Calculated properties

Crystal; Space group; Theory; V/N [Å3/atom]; experiment
rock-salt TiN; Fm-3m; HSEsol; 9; volume = 9.49 Å³/atom (diffraction)